Simulation summary

Calculations on Sr3SnI2 (space group #71) with DFT (r2SCAN) yield a formation energy from the elements of -1.3 eV per atom.
Calculations on AgHg2AlTe4 (space group #121) with derived from the RPA on the volume (on r²SCAN's orbitals) yield a density (RPA) of 6.67 g/cm³.
Calculations on AgAsO3 (space group #148) with DFT (r2SCAN) yield a mean atomic volume of 12 Å^3/atom. As measured, AgAsO3 (Pca21) has a volume of 13.57 Å³/atom (diffraction).
With DFT (r2SCAN), we obtain for Mn2Rh (space group I4/mmm) a G-modulus of 72 GPa and a Young's modulus of 182 GPa.
With the RPA on formation and cohesion (on r²SCAN's orbitals), we obtain for ZnSnF6 (space group #148) a cohesive energy in the random-phase approximation of 3.71 eV per atom.
Calculations on Sr2HCl2F (space group #129) with DFT (r2SCAN) yield a bulk modulus B of 48 GPa.
With DFT (r2SCAN), we obtain for PbPr2Ge2S8 (space group #9) a formation energy from the elements of -1.2 eV per atom.
With r²SCAN+rVV10, we obtain for alpha-CuV2O6 (space group #2) a G-modulus of 52 GPa and a Young's modulus of 131 GPa.
With the RPA on a reaction (on r²SCAN's orbitals), we obtain for HfCu2P2 (space group P-3m1) an energy released on reaction with solid S (RPA) of 1.23 eV per S atom.
With DFT (r2SCAN), we obtain for Rh2InSi (space group Pnma) (temperature: 1250, phases: crystal) an AIMD crystal volume at 1250 K of 16.35 Å^3/atom.
Calculations on TiTa2C3 (space group #71) with DFT (r2SCAN) yield a formation energy from the elements of -0.8 eV per atom.
Calculations on LiBF4 (space group #152) with DFT (r2SCAN) yield a density of 2.13 g/cm³, an energy relative to competing phases of 5 meV atom⁻¹ and a cohesive energy of 5.05 eV per atom. In experiments on LiBF4 (P3121), the density is 1.967 g/cm³.
With r²SCAN with spin-orbit coupling in second variation, we obtain for Ti3VSe6 (space group #148) an orbital magnetic moment of the most magnetic atom (r2SCAN) of -0.013 μ_B.
With DFT (r2SCAN), we obtain for a (102)-oriented Sr3SnS4 surface (space group #47) a specific surface energy of 0.4 J/m2.
Calculations on CeMnH4 (space group Cmcm) with DFT (r2SCAN) yield a density of 5.98 g/cm³, an energy relative to competing phases of 58 meV atom⁻¹ and a cohesive energy of 3.15 eV per atom.
With r²SCAN+rVV10, we obtain for AcP (space group P63/mmc) a magnetic moment of 0.0 μB per atom.
With DFT (r2SCAN), we obtain for Fe3CoGa (space group #8) a max. atomic moment of 2.92 μ_B, a magnetization of 1.86 T, a Fermi-level spin polarization magnitude of 26 % and an energy by which FM order is favored over the best competing order of 57 meV per magnetic atom.
With DFT (r2SCAN), we obtain for CuCd2InSe4 (space group #8) a bulk modulus B of 53 GPa.
With hybrid DFT (HSE06), we obtain for Os2Sn3 (space group P-4c2) a calculated direct band gap of 0.63 eV, a density of 12.82 g/cm³ and an energy relative to competing phases of 126 meV atom⁻¹.
Calculations on Y2MnS4 (space group #36) with hybrid DFT (HSE06) yield a calculated direct band gap of 2.24 eV.
Calculations on the (100) surface of Mn3Fe4 (space group I4/mmm) with DFT (r2SCAN) yield a specific surface energy of 1.9 J/m2.
Calculations on YCoGa3Ge (space group I4mm) with linear response in r²SCAN yield a r2SCAN electron-phonon coupling strength of 0.34.
With DFT (r2SCAN), we obtain for a (0001)-oriented Hf5CuBi3 surface (space group #193) a vacuum work function of 3.5 eV.
With DFT (r2SCAN), we obtain for CoAlSi (space group #62) a G-modulus of 84 GPa and a Young's modulus of 212 GPa.
Calculations on the (10-12) surface of Pt2Si3 (space group P63/mmc) with DFT (PBEsol) (remark: perhaps lowered by a distortion) yield a specific surface energy of 1.3 J/m2.
With hybrid DFT (HSE06), we obtain for Ca3Si2O7 (space group P21/c) a calculated E_gap of 6.2 eV.
With DFT (r2SCAN), we obtain for La2SnO2 (space group #139) a mean atomic volume of 24 Å^3/atom.
Calculations on InGaAsP (space group R3m) with AFQMC on cohesion (with the RPA's size correction) yield an E_coh (AFQMC) of 3.40 eV per atom and a correlation share of E_coh of 48 %.
Calculations on SrV2O5 (space group Pmmn) (gap: HSE06, wavelength: 589, thickness: 500) with r²SCAN+U with independent particles and HSE06's gap, at 589 nm yield a refractive index n at 589 nm (below the direct band gap) of 2.03 and a double refraction at 589 nm (if that is longer than the direct-gap wavelength) of 0.135.
With DFT (r2SCAN), we obtain for ZrPt2Cu (space group #123) a magnetic moment of 0.0 μB per atom.
With DFT (r2SCAN), we obtain for TiMn (space group #221) a mean atomic volume of 14 Å^3/atom.
With DFT (r2SCAN), we obtain for a (011)-oriented CuCrSnSe4 surface (space group #74) a vacuum work function of 5.2 eV.